Within SevenNet-0+D3(BJ) (machine-learned potential), In₃Ga₃S₂Se₄ in Cm, #8 (-3% uniaxial strain parallel to [100]) is found to have an energy relative to the unstrained cell of 2.861 meV/atom and a uniaxial stress, positive in tension of -1.214 GPa.
Within PBE, ordered Cd₀.₅Zn₀.₅Se₀.₅Te₀.₅ in Pmm2, #25 is found to have a lattice constant a of 4.339 Å, a lattice constant b of 4.387 Å, a lattice constant c of 6.220 Å, a density of 5.391 g/cm³ and a mean distance to the nearest neighbour of 2.613 Å.
Within PBE, the Pd-Au-In compound PdAu₂In₃ in R3m, #160 (under biaxial strain of +1% in the (0001) plane) (remark: doubtful) is found to have an energy relative to the unstrained cell of 1.121 meV/atom.
Within LDA, layered LiCrO2 in R-3m (remark: not the ground state) is found to have a largest spin moment on one atom of 2.384 μB. In the lab, LiCrO2 (R-3m) shows an ordered moment of 2.68 μB (for Cr, give or take 0.13).
Within PBE, InGa2AlO6 in Cm (+2% uniaxial strain along [001]) is found to have a mean electron effective mass of 0.24 m_e.
Within PET-MAD-S 1.6 (machine-learned potential), CdPbSTe in P3m1 (remark: without LO-TO splitting) is found to have a highest zone-center phonon frequency of 234 cm-1.
Within r²SCAN, an ultrathin sheet of VW₂S₃Se₃ is found to have a net magnetic moment of 0.11 μB/atom.
Within HSE06@PBE, KBiO2 in C2/c is found to have a calculated band gap of 2.89 eV.